Simulation summary

We ran LDA on hexagonal In6GeS (P-6m2) (at 0.5 GPa) and found that its volume per atom is 28.4 A^3/atom.
When orthorhombic Tl2OsCl3Br3 (Fmm2) is calculated with PBEsol, the volume per atom is 26.7 A^3/atom.
When wurtzite GaAs (P63mc) (-0.75% uniaxial strain along [0001]) is calculated with r2SCAN, the volume per atom is 22.8 A^3/atom. In experiments on unstrained GaAs (F-43m), the volume is 22.59 Å³/atom (diffraction).
We ran MACE-MPA-0 (machine-learned potential) on monoclinic SnSi2O6 (C2) (-2% uniaxial strain along [001]) and found that its volume per atom is 14.8 A^3/atom.
When B4 zinc monoxide (+2% uniaxial strain along [11-20]) is calculated with Tersoff (force field), the volume per atom is 11.8 A^3/atom. In experiments on unstrained ZnO (P63mc), the volume is 11.90 Å³/atom (293 K, diffraction).
When cubic SrCdDySbO6 (F-43m) is calculated with MACE-MPA-0 (machine-learned potential), the volume per atom is 14.5 A^3/atom.
When tetragonal Al3InN4 (I4/mmm) (+2.4% uniaxial strain along [001]) is calculated with r2SCAN, the volume per atom is 9.6 A^3/atom.
We ran PET-OMAD-S (machine-learned potential) on hexagonal Ag2Hg (P-6m2) and found that its volume per atom is 18.3 A^3/atom.
When zinc blende carborundum is calculated with SCAN, the volume per atom is 10.3 A^3/atom. Measurements on SiC (F-43m) find a volume of 10.35 Å³/atom (diffraction).
We ran PBEsol on monoclinic Ir2Pt2GeSi3 (Pm) and found that its volume per atom is 14.8 A^3/atom.
When MgCu2-type ZrV2 (-0.5% biaxial strain in the (110) plane) is calculated with SCAN, the volume per atom is 16.2 A^3/atom. As measured, unstrained ZrV2 (Fd-3m) has a volume of 17.15 Å³/atom (diffraction).
We ran LDA on hexagonal K5AgS3 (P-62m) and found that its volume per atom is 29.6 A^3/atom.